Computed values

Crystal, Space group, System, Method, Remark, Result, measured
Mo2RuRh3Si2, I4mm, "ε_[110] = -2.4%, uniaxial", GGA-PBEsol, -, DOS within ~0.2 eV of EF 0.447 states/eV per atom; strain energy 11.41 meV/atom; uniaxial stress (tension positive) -11.91 GPa, -
IrAl, P3m1, on the lattice of NiAl, OFR2, -, DOS within ~0.2 eV of EF 0.514 states/eV per atom, -
Ba2ZnAl, P4/mmm, -, r²SCAN, -, "DOS within ~0.2 eV of EF 0.759 states/eV per atom; average Fermi velocity 3.996 10⁵ m/s; direction-averaged Drude plasma frequency 3.501 eV; intraband plasma energy for polarisation parallel to the basal plane 3.100 eV; ħω_p,c 4.189 eV; directionally averaged resistivity–mean free path product 21.34 10⁻¹⁶ Ω m²", -
Ni2In-type MnCoGe, -, (10-10) in-plane biaxial strain of +1.6%, LDA, -, DOS within ~0.2 eV of EF 0.885 states/eV per atom; spin polarization near the Fermi level -30.45 %; maximum local spin moment 2.841 Bohr magnetons, "MnCoGe (hexagonal Ni2In-type, P63/mmc): ordered moment 2.4 μB (for Mn, NMR)"
Y2Co2CSi2, C2/m, under 1.5 GPa pressure, rMS-RPBEl, -, DOS within ~0.2 eV of EF 0.573 states/eV per atom, -
full-Heusler LuPd2Sn, -, shear strain of +2.25% between the [001] and [110] directions, optPBE-vdW, -, DOS within ~0.2 eV of EF 0.458 states/eV per atom; average Fermi velocity 5.759 10⁵ m/s; direction-averaged Drude plasma frequency 4.880 eV; directionally averaged resistivity–mean free path product 13.56 10⁻¹⁶ Ω m²; strain energy 0.996 meV/atom; shear component of the stress tensor 0.798 GPa, -
TlGaS2, I4/mcm, -, sX-LDA, -, DOS within ~0.2 eV of EF 0.080 states/eV per atom, -
MoCoSi, P-62m, -, HLE17, "doubtful: the average over energy may be far from the value at the Fermi level itself, and can even change the other way", DOS within ~0.2 eV of EF 1.090 states/eV per atom, -
Cr3Si, Pm-3n, -, revTPSS, -, DOS within ~0.2 eV of EF 0.667 states/eV per atom, -
TiRh3, Pm-3m, -, r²SCAN, -, DOS within ~0.2 eV of EF 0.867 states/eV per atom; average Fermi velocity 4.248 10⁵ m/s; direction-averaged Drude plasma frequency 6.184 eV; directionally averaged resistivity–mean free path product 7.167 10⁻¹⁶ Ω m², -
Mo3W5, I-4m2, -, GGA-PBEsol, -, DOS within ~0.2 eV of EF 0.524 states/eV per atom; Hill shear modulus 147.6 GPa; VRH Young's modulus 381.8 GPa; elastic stiffness coefficient c11 498.9 GPa; elastic stiffness coefficient c12 227.2 GPa; elastic stiffness coefficient c13 195.8 GPa, -
Hf2ZrCuN, P4/mmm, constrained to the Hf2ZrAgN lattice, optB88-vdW, -, DOS within ~0.2 eV of EF 0.492 states/eV per atom, -
Hg2BC2, I4/mmm, -, MS-B86bl, -, DOS within ~0.2 eV of EF 0.252 states/eV per atom, -
NbMoCN, R3m, -, HSE, -, DOS within ~0.2 eV of EF 0.282 states/eV per atom; average Fermi velocity 6.746 10⁵ m/s, -
LaYCu2, Amm2, -, r2SCAN+SOC, -, DOS within ~0.2 eV of EF 0.844 states/eV per atom; average Fermi velocity 2.882 10⁵ m/s, -
HfNbN, Pmn21, -, r2SCAN+SOC, -, DOS within ~0.2 eV of EF 0.261 states/eV per atom, -